Simulation summary

* MoGaGe (Fdd2): r²SCAN volume 15.1 Å³ per atom
* trigonal dichromium tritelluride (No. 163): r²SCAN calculated band gap 0.00 eV
* Ti3ZnN (Pm-3m): r²SCAN net magnetic moment 0.00 μB per atom
* kesterite-type copper magnesium tin selenide: r²SCAN lattice thermal conductivity along a at 300 K by the Boltzmann equation in r2SCAN 4.47 W/(m K), lattice thermal conductivity along b at 300 K by the Boltzmann equation in r2SCAN 4.47 W/(m K), lattice thermal conductivity along c at 300 K by the Boltzmann equation in r2SCAN 4.71 W/(m K), free path beyond which half of the heat is carried at 300 K by the Boltzmann equation in r2SCAN 174.6 nm, mean lattice thermal conductivity with one isotope of each element at 300 K by the Boltzmann equation in r2SCAN 4.59 W/(m K), share of the heat-carrying phonons' scattering that is by four-phonon collisions at 300 K by the Boltzmann equation in r2SCAN 15.5 %
* triclinic B4 O11 Sc2 Sr2 (No. 2): r²SCAN+rVV10 density 3.69 g/cm³, energy above competing phases 10 meV/atom, cohesive energy 6.84 eV/atom
* monoclinic Ca5 Cu1 O6 (No. 12): r²SCAN+U largest atomic moment 0.67 μB, magnetisation 0.00 T, lead of parallel spins over the best other order -1 meV per magnetic atom
* monoclinic Ga2 Mn3 O8 (No. 12): Meep, on r²SCAN+U with the gap of HSE06 wire-grid extinction ratio at 365 nm 4.6 dB, wire-grid transmittance at 365 nm 86 %
* monoclinic Bi3 In1 Te4 (No. 6), (001) facet: r²SCAN+rVV10 surface energy 0.15 J/m²
* CaCd3Se4 (I-42m), (102) surface: r²SCAN+rVV10 ionization potential 5.90 eV
* tetragonal O4 Pt1 V1 (No. 109), gap: HSE06, wavelength: 589, thickness: 500: r²SCAN+U with independent particles and HSE06's gap, where absorption reaches 1 per μm (remark: by direct transitions alone, 0.24 eV above the indirect gap) photon energy at which absorption reaches 1 per μm 2.29 eV
* MgZrAg (P4/nmm): r²SCAN shear modulus 42 GPa, Young's modulus 106 GPa
* tetragonal Fe5 Pt4 (No. 139): r²SCAN largest atomic moment 3.20 μB, magnetisation 1.59 T, size of the spin polarisation at Fermi level 55 %, lead of parallel spins over the best other order 96 meV per magnetic atom
* trigonal Hf1 S1 Se1 (No. 156): HSE calculated least direct gap 2.46 eV
* orthorhombic Ca1 Cu2 O3 (No. 65): Boltzmann equation in r²SCAN+U share of the lattice thermal conductivity that is tunnelling between modes at 300 K by the Boltzmann equation in r2SCAN+U 7.51 %, mean width of the phonons, as a share of their frequency, in r2SCAN+U at 300 K 4.0 %
* orthorhombic C4 N6 (No. 64): HSE calculated band gap 2.99 eV
* rhombohedral Cr1 F6 In1 (No. 148): Boltzmann equation in the hybrid HSE06 share of the lattice thermal conductivity that is tunnelling between modes at 300 K by the Boltzmann equation in HSE06 7.10 %, mean width of the phonons, as a share of their frequency, at 300 K by the Boltzmann equation in HSE06 2.95 %
* γ-dimagnesium silicate: Boltzmann equation in the hybrid HSE06 share of the lattice thermal conductivity that is tunnelling between modes at 300 K by the Boltzmann equation in HSE06 2.14 %, ratio of the best direction's lattice thermal conductivity to the worst's at 300 K by the Boltzmann equation in HSE06 1.00, lattice thermal conductivity in HSE06 at 300 K in the worst direction 30.3 W/(m K), mean width of the phonons, as a share of their frequency, at 300 K by the Boltzmann equation in HSE06 0.87 %, mean lattice thermal conductivity at 300 K by the Boltzmann equation in HSE06 30.25 W/(m K) [experiment: Mg2SiO4 (forsterite, Pnma): thermal conductivity 5.12 W/(m K) (average over directions)]
* orthorhombic Ca2 Ge1 S2 Se2 (No. 40): r²SCAN+rVV10 formation energy -1.52 eV per atom
* monoclinic B1 Ir1 Ni1 (No. 11): r²SCAN shear modulus 95 GPa, Young's modulus 254 GPa
* monoclinic potassium orthotungstate (No. 12): r²SCAN net magnetic moment 0.00 μB per atom
* antiperovskite Mn3PtN (No. 221): r²SCAN, from the optical spectrum plasma energy of the free electrons 2.39 eV
* rhombohedral B6 Ba1 K1 O12 Y1 (No. 146): r²SCAN net magnetic moment 0.00 μB per atom
* KPd2O3 (R-3m): r²SCAN shear modulus 31 GPa, Young's modulus 81 GPa
* Ti2Sn3O10 (Cmmm): r²SCAN electronic permittivity by r2SCAN 4.98
* tetragonal barium zirconium oxide (No. 140): r²SCAN shear modulus 97 GPa, Young's modulus 243 GPa [experiment: BaZrO3 (Pm-3m): shear modulus 97.2 GPa (polycrystal, 96% dense, 298 K), Young's modulus 243 GPa]
* monoclinic Sb1 Se6 Te2 (No. 12): r²SCAN+rVV10 spin polarisation of the current, negative for the minority spin 0.00 %, root-mean-square Fermi velocity 3.77 10⁵ m/s, lowest plasma frequency of any direction 1.58 eV, resistivity times mean free path 49.4 10⁻¹⁶ Ω m², resistivity times mean free path, along the best axis 40.3 10⁻¹⁶ Ω m², resistivity times mean free path, along the worst axis 78.9 10⁻¹⁶ Ω m²
* trigonal lanthanum oxytelluride (No. 164): HSE calculated band gap 2.05 eV
* BiScO4 (P2/c), (100) surface: r²SCAN+rVV10 surface energy 1.34 J/m²
* tetragonal Be2 P4 Pb1 Si1 (No. 82), (105) facet: r²SCAN surface energy 0.88 J/m²
* tetragonal Au2 In1 Mg7 (No. 139): r²SCAN+rVV10 volume 21.5 Å³ per atom
* tetragonal Al8 Fe4 La1 (No. 139): r²SCAN density 4.83 g/cm³, energy above competing phases -10 meV/atom, cohesive energy 4.28 eV/atom, states at Fermi level 0.49 per eV per atom
* orthorhombic Rh2 Si1 Zr1 (No. 62): r²SCAN, from the optical spectrum plasma energy of the free electrons 2.28 eV